Compound, Symmetry, Method, Volume [Å³/atom], observed
beta-Ga2Se3, Cc, r²SCAN+rVV10, 24.6, volume = 24.56 Å³/atom (diffraction)
spinel Dy2CdS4, -, r2SCAN meta-GGA, 25.3, -
MnCoIr2Si2, "P2_1/m, monoclinic", r2SCAN meta-GGA, 13.5, -
Zr5Al4, "P6_3/mcm, hexagonal", r2SCAN meta-GGA, 19.9, -